{"compound": "strontium hexafluoroplumbate", "space_group": "Fm-3m", "method": "r2SCAN", "calculated density [g/cm3]": 3.789, "mean nearest-neighbour (NN) spacing [Å]": 2.111, "lattice parameter a [Å]": 8.949, "average distance from the Pb site to its 6 nearest neighbors [Å]": 2.069}
{"compound": "Hf3Ru3BP2", "space_group": "P-62m", "method": "r2SCAN", "calculated density [g/cm3]": 11.78, "mean nearest-neighbour (NN) spacing [Å]": 2.461, "lattice parameter a [Å]": 6.444, "lattice constant c [Å]": 3.573, "average distance from the Hf site to its 11 nearest neighbors [Å]": 2.778}
{"compound": "cesium chloride", "space_group": "P6_3/mmc", "experiment": "CsCl (CsCl type, Pm-3m): density 3.988 g/cm³", "method": "HSE06", "calculated density [g/cm3]": 3.209, "mean nearest-neighbour (NN) spacing [Å]": 3.523, "lattice parameter a [Å]": 4.852, "lattice constant c [Å]": 8.547, "average distance from the Cl site to its 6 nearest neighbors [Å]": 3.523}
{"compound": "SrPdO3", "space_group": "C2/m", "method": "r2SCAN", "calculated density [g/cm3]": 5.920, "mean nearest-neighbour (NN) spacing [Å]": 2.108, "lattice parameter a [Å]": 9.674, "b [Å]": 5.434, "lattice constant c [Å]": 5.335, "angle between the a and c axes of the conventional cell [deg]": 104.4}
{"compound": "lanthanum yttrium oxide", "space_group": "R-3", "method": "r2SCAN", "calculated density [g/cm3]": 5.709, "mean nearest-neighbour (NN) spacing [Å]": 2.280, "lattice parameter a [Å]": 5.987, "lattice constant c [Å]": 15.51, "average distance from the Y site to its 6 nearest neighbors [Å]": 2.297}
{"compound": "ZnHg3S4", "space_group": "Amm2", "method": "r2SCAN", "calculated density [g/cm3]": 6.484, "mean nearest-neighbour (NN) spacing [Å]": 2.440, "lattice parameter a [Å]": 4.101, "b [Å]": 10.19, "lattice constant c [Å]": 9.748, "average distance from the S site to its 4 nearest neighbors [Å]": 2.516}
{"compound": "WCuAl4", "space_group": "I4/mmm", "method": "r2SCAN", "calculated density [g/cm3]": 5.588, "mean nearest-neighbour (NN) spacing [Å]": 2.586, "lattice parameter a [Å]": 6.194, "lattice constant c [Å]": 5.504, "average distance from the W site to its 10 nearest neighbors [Å]": 2.619}
{"compound": "BaSc2Te4", "space_group": "Cccm", "method": "HSE06", "calculated density [g/cm3]": 4.436, "mean nearest-neighbour (NN) spacing [Å]": 2.910, "lattice parameter a [Å]": 7.376, "b [Å]": 12.22, "lattice constant c [Å]": 12.25, "average distance from the Sc site to its 4 nearest neighbors [Å]": 2.800}
{"compound": "Zr2SnSe3Te3", "space_group": "P3m1", "method": "rVV10", "calculated density [g/cm3]": 5.744, "mean nearest-neighbour (NN) spacing [Å]": 2.842, "lattice parameter a [Å]": 3.956, "lattice constant c [Å]": 19.65, "average distance from the Sn site to its 6 nearest neighbors [Å]": 2.968}
{"compound": "BSH", "space_group": "P21/m", "method": "HSE06+D3", "calculated density [g/cm3]": 1.756, "mean nearest-neighbour (NN) spacing [Å]": 1.435, "lattice parameter a [Å]": 4.977, "b [Å]": 3.041, "lattice constant c [Å]": 5.856, "angle between the a and c axes of the conventional cell [deg]": 110.5}
{"compound": "CoIn2", "space_group": "I4/mcm", "experiment": "CoIn2 (CuMg2 type, Fddd): density 8.68 g/cm³", "method": "PBEsol", "calculated density [g/cm3]": 8.752, "mean nearest-neighbour (NN) spacing [Å]": 2.650, "lattice parameter a [Å]": 6.233, "lattice constant c [Å]": 5.637, "average distance from the Co site to its 10 nearest neighbors [Å]": 2.684}
{"compound": "Mg2TeH2", "space_group": "I4/mmm", "method": "r2SCAN", "calculated density [g/cm3]": 4.040, "mean nearest-neighbour (NN) spacing [Å]": 2.296, "lattice parameter a [Å]": 3.635, "lattice constant c [Å]": 11.09, "average distance from the Mg site to its 4 nearest neighbors [Å]": 2.095}
{"compound": "Ni9Ga2Ge", "space_group": "P-3m1", "method": "r2SCAN", "calculated density [g/cm3]": 9.259, "mean nearest-neighbour (NN) spacing [Å]": 2.494, "lattice parameter a [Å]": 5.003, "lattice constant c [Å]": 6.125, "average nearest-neighbor distance around Ge (CN = 12) [Å]": 2.499, "average nearest-neighbor distance around Ga (CN = 12) [Å]": 2.502}
{"compound": "Cu2ZnCl4", "space_group": "P-42m", "method": "r2SCAN", "calculated density [g/cm3]": 3.696, "mean nearest-neighbour (NN) spacing [Å]": 2.294, "lattice parameter a [Å]": 5.352, "lattice constant c [Å]": 5.243, "average nearest-neighbor distance around Cl (CN = 3) [Å]": 2.307}
{"compound": "HgGe2ZnTe4", "space_group": "C2/m", "method": "r2SCAN", "calculated density [g/cm3]": 7.321, "mean nearest-neighbour (NN) spacing [Å]": 2.911, "lattice parameter a [Å]": 13.85, "b [Å]": 4.174, "lattice constant c [Å]": 7.368, "angle between the a and c axes of the conventional cell [deg]": 101.0}
{"compound": "Au2Zn", "space_group": "C2/m", "method": "PBEsol", "calculated density [g/cm3]": 16.03, "mean nearest-neighbour (NN) spacing [Å]": 2.693, "average nearest-neighbor distance around Zn (CN = 12) [Å]": 2.774}
{"compound": "Zr4GeC2As", "space_group": "P-6m2", "method": "r2SCAN", "calculated density [g/cm3]": 6.731, "mean nearest-neighbour (NN) spacing [Å]": 2.459, "lattice parameter a [Å]": 3.420, "lattice constant c [Å]": 13.07, "average distance from the Ge site to its 12 nearest neighbors [Å]": 3.155}
{"compound": "HSF", "space_group": "P2_12_12_1", "method": "HSE06+D3", "calculated density [g/cm3]": 2.147, "mean nearest-neighbour (NN) spacing [Å]": 1.453, "lattice parameter a [Å]": 3.645, "lattice constant c [Å]": 7.246, "mean first-shell distance at the S site [Å]": 1.338}
{"compound": "CoNiMn2", "space_group": "P4/mmm", "method": "r2SCAN", "calculated density [g/cm3]": 7.894, "mean nearest-neighbour (NN) spacing [Å]": 2.496, "average nearest-neighbor distance around Ni (CN = 8) [Å]": 2.496, "average nearest-neighbor distance around Co (CN = 8) [Å]": 2.496}
{"compound": "Mn2FeCoAs8", "space_group": "C2/m", "method": "PBEsol", "calculated density [g/cm3]": 7.598, "mean nearest-neighbour (NN) spacing [Å]": 2.352, "lattice parameter a [Å]": 10.56, "b [Å]": 5.718, "lattice constant c [Å]": 7.954, "angle between the a and c axes of the conventional cell [deg]": 131.4}
{"compound": "NiAg3", "space_group": "Pmmm", "method": "r2SCAN", "calculated density [g/cm3]": 10.23, "mean nearest-neighbour (NN) spacing [Å]": 2.726, "lattice parameter a [Å]": 2.871, "b [Å]": 3.658, "lattice constant c [Å]": 5.909, "average distance from the Ag site to its 12 nearest neighbors [Å]": 2.822}
{"compound": "TaSe2", "space_group": "P63/mmc", "experiment": "density 8.66 g/cm³ (2H), a = 3.436 Å (2H (C27))", "method": "r2SCAN", "calculated density [g/cm3]": 7.312, "mean nearest-neighbour (NN) spacing [Å]": 2.597, "lattice parameter a [Å]": 3.508, "lattice constant c [Å]": 14.45, "average distance from the Ta site to its 6 nearest neighbors [Å]": 2.597}
{"compound": "Sc2IrCo", "space_group": "Fm-3m", "method": "r2SCAN", "calculated density [g/cm3]": 8.757, "mean nearest-neighbour (NN) spacing [Å]": 2.759, "lattice parameter a [Å]": 6.372, "average distance from the Co site to its 8 nearest neighbors [Å]": 2.759}
{"compound": "B19 CdAu", "space_group": "Pmma", "experiment": "a = 4.766, b = 3.151, c = 4.859 Å (on the paper's own axes); CdAu (trigonal, P31m): density 14.02 g/cm³ (298 K, X-ray density, X-ray diffraction)", "method": "r2SCAN", "calculated density [g/cm3]": 13.68, "mean nearest-neighbour (NN) spacing [Å]": 2.918, "lattice parameter a [Å]": 4.802, "b [Å]": 3.134, "lattice constant c [Å]": 4.992, "average distance from the Cd site to its 12 nearest neighbors [Å]": 2.996}
{"compound": "Ag4ZnCuAl2", "space_group": "Cmmm", "method": "PBEsol", "calculated density [g/cm3]": 8.432, "mean nearest-neighbour (NN) spacing [Å]": 2.694, "lattice parameter a [Å]": 6.153, "b [Å]": 6.182, "lattice constant c [Å]": 6.362, "average distance from the Ag site to its 12 nearest neighbors [Å]": 2.827}
{"compound": "Al2B3N4As", "space_group": "Imm2", "method": "r2SCAN", "calculated density [g/cm3]": 3.962, "mean nearest-neighbour (NN) spacing [Å]": 1.770, "lattice parameter a [Å]": 2.937, "b [Å]": 2.944, "lattice constant c [Å]": 21.07, "average distance from the As site to its 4 nearest neighbors [Å]": 1.969}
{"compound": "In4GaSb5", "space_group": "I-4", "method": "r2SCAN", "calculated density [g/cm3]": 5.585, "mean nearest-neighbour (NN) spacing [Å]": 2.749, "lattice parameter a [Å]": 10.22, "lattice constant c [Å]": 6.472, "average distance from the Sb site to its 4 nearest neighbors [Å]": 2.803}
{"compound": "Hf2FeZn3", "space_group": "R-3m", "method": "PBEsol", "calculated density [g/cm3]": 11.20, "mean nearest-neighbour (NN) spacing [Å]": 2.654, "lattice parameter a [Å]": 5.025, "lattice constant c [Å]": 12.39, "average distance from the Hf site to its 16 nearest neighbors [Å]": 2.986}
{"compound": "HfIn3N4", "space_group": "Pm-3m", "system": "-0.8% biaxial strain parallel to (110)", "method": "r2SCAN", "calculated density [g/cm3]": 9.490, "mean nearest-neighbour (NN) spacing [Å]": 2.318, "minimum first-shell coordination distance d_min of In [Å]": 2.318, "maximum first-shell In–neighbour separation r_max [Å]": 2.337, "strain perpendicular to the (110) plane [%]": 0.809}
{"compound": "InNiSn", "space_group": "P42/mmc", "method": "r2SCAN", "calculated density [g/cm3]": 8.179, "mean nearest-neighbour (NN) spacing [Å]": 2.681, "lattice parameter a [Å]": 4.381, "lattice constant c [Å]": 6.182, "average distance from the In site to its 10 nearest neighbors [Å]": 2.930}
{"compound": "Cd3MgS2Se2", "space_group": "R3m", "method": "HSE06", "calculated density [g/cm3]": 4.569, "mean nearest-neighbour (NN) spacing [Å]": 2.540, "lattice parameter a [Å]": 4.220, "lattice constant c [Å]": 41.27, "average distance from the Mg site to its 4 nearest neighbors [Å]": 2.544}
{"compound": "Sr2AgAs", "space_group": "Fm-3m", "method": "r2SCAN", "calculated density [g/cm3]": 5.286, "mean nearest-neighbour (NN) spacing [Å]": 3.318, "lattice parameter a [Å]": 7.663, "average distance from the Sr site to its 8 nearest neighbors [Å]": 3.318}